Calculated properties

[PBEsol] BaSrCa2Cu [P4/mmm]: V/N = 40.0 Å3/atom
[SevenNet-0 (machine-learned potential)] K3RbZnAs2 [R3m, no. 160]: softest optical mode frequency at q = 0 (negative if unstable) = 38.91 cm-1
[HSE06] SrCaPt2Ga [Imm2, no. 44], -1% biaxial strain parallel to (010): V/N = 22.3 Å3/atom
[PBEsol] La2HfZrN2O4 [C2, no. 5] (remark: without LO-TO splitting): highest-frequency Γ mode without LO–TO splitting = 816 cm-1
[LDA] YSc2Ni3 [P4/mmm]: mean density of states in a window of roughly ±0.2 eV centred on EF = 0.678 states/eV per atom
[HSE06] Fr2Li3Br5 [C2/m, no. 12]: calculated bandgap energy = 5.26 eV
[r2SCAN] MoPt [Amm2, no. 38]: V/N = 15.2 Å3/atom
[PBEsol] AlNbO4 [P2/c, no. 13]: average electron effective mass = 1.34 m_0
[PBEsol] RbAlBrCl5 [P1, no. 1]: bulk modulus = 5 GPa
[HSE06] PtAuAg2 [P4mm, no. 99]: mean density of states in a window of roughly ±0.2 eV centred on EF = 0.304 states/eV per atom, average electron speed at the Fermi level = 10.55 10⁵ m/s
[r2SCAN] W3Mo5 [P4mm], on the lattice of Ta3Mo5: phonon contribution to the basal-plane electrical resistivity at room temperature = 7.389 uOhm cm, c-axis electron-phonon resistivity at room temperature = 9.284 uOhm cm, electron-phonon coupling parameter = 0.374, conduction-electron mean free path at room temperature = 11.89 nm
[PET-MAD-S 1.6 (machine-learned potential)] ZrAuGe2 [P4/mmm, no. 123]: ΔEf = -0.39 eV/atom
[PET-OMAD-S (machine-learned potential)] Cs2K2Mg4SbAs3 [I4mm], -1.5% biaxial strain in the (001) plane (remark: without LO-TO splitting): highest-frequency Γ mode without LO–TO splitting = 310 cm-1
[r2SCAN] InGa3N2As2 [P3m1, no. 156]: ΔEf = -0.07 eV/atom
[HISS] Rb2MgCl2Br2 [I4/mmm, no. 139]: average electron effective mass = 0.37 m_0
[rVV10] GeTe2 [P2_1/c, no. 14]: V/N = 33.1 Å3/atom
[PBEsol] Zr6Sn2O [Fm-3m, no. 225] (remark: without LO-TO splitting): highest-frequency Γ mode without LO–TO splitting = 422 cm-1
[r²SCAN+D3(BJ)] ZrVN2 [Pmma], on the lattice of ZrTiN2: mean density of states in a window of roughly ±0.2 eV centred on EF = 0.337 states/eV per atom, spin polarisation near the Fermi level = 18.22 %, maximum atom-resolved spin moment = 1.171 μB
[PET-OMAD-S (machine-learned potential)] K4Na3LiS2Se2 [Fmm2, no. 42]: bulk modulus = 23 GPa
[PBEsol] TlSbF6 [C2/m, no. 12], -0.5% biaxial strain parallel to (001): lattice parameter a = 8.309 angstrom, unit cell dimension b = 6.958 angstrom, c = 5.875 angstrom, mass density = 4.710 g/cm^3, average nearest-neighbor distance ⟨dNN⟩ = 2.019 angstrom, shortest center-to-vertex distance in the Sb coordination polyhedron = 1.905 angstrom
[r2SCAN] BaBi2S6 [P-31m, no. 162]: ΔEf = -0.44 eV/atom
[LDA] xenotime YPO4: ΔEf = -3.44 eV/atom
[PET-OMat-S (machine-learned potential)] Ca2YS3 [P-3m1, no. 164]: softest optical mode frequency at q = 0 (negative if unstable) = 115.3 cm-1
[AM05+SOC] Co2B [I4/mcm, no. 140], +0.8% biaxial strain parallel to (001): mean density of states in a window of roughly ±0.2 eV centred on EF = 1.130 states/eV per atom, maximum atom-resolved spin moment = 0.989 μB, max. abs. orbital moment on a single atom = 0.037 μB [lab value: unstrained Co2B (tetragonal I4/mcm): ordered moment 0.76 μB (for Co, magnetization)]